DFT results

crystal	symmetry	system	lab value	functional	remark	result
A15 Mo3Si	-	-	C44 = 130 GPa (single crystal, nanoindentation)	MS2	-	elastic constant C33 506 GPa; elastic constant C44 120 GPa; elastic constant C66 120 GPa
ilmenite (FeTiO3)	-	-	formation enthalpy = -1232 kJ/mol (ilmenite, 298 K)	r2SCAN+D4	-	energy of formation -2.60 eV/atom
perovskite RbMnF3	Pm-3m	-	-	PBE+D3	-	volume 15.6 Å³/atom
MgAgAs-type ErPdSb	-	-	-	PBE0	-	bulk modulus 100 GPa
orthorhombic GdAlO3	-	-	bulk modulus = 203 GPa (perovskite, isotropic aggregate)	r2SCAN0	-	bulk modulus 214 GPa
zircon-type CeVO4	-	-	-	RPBE	-	spin moment of Ce 0.82 μB
2H-SnS2	P-3m1	-	-	r2SCAN+D4	the highest polar mode's	TO phonon at Γ 345 cm⁻¹
Tl2Te	C2/c	-	-	r2SCAN, corrected for spin-orbit coupling	-	calculated band gap 0.65 eV
hcp Y	P6_3/mmc	-	a = 3.65, c = 5.73 Å (hcp, 298 K)	HSE06+D3	-	lattice constant a 3.580 Å; lattice constant c 5.721 Å
NiCO3	R-3c	-	-	r2SCANh	-	calculated band gap 4.74 eV
orthorhombic alpha-CuSCN	-	r²SCAN-relaxed geometry	CuSCN (rhombohedral beta-CuSCN, R3m): smallest direct gap = 3.84 eV (film, UV-vis absorption)	CAM-B3LYP	-	calculated least direct gap 6.61 eV
uvarovite (Ca3Cr2Si3O12)	-	-	-	AM05	-	spin moment of Cr 2.38 μB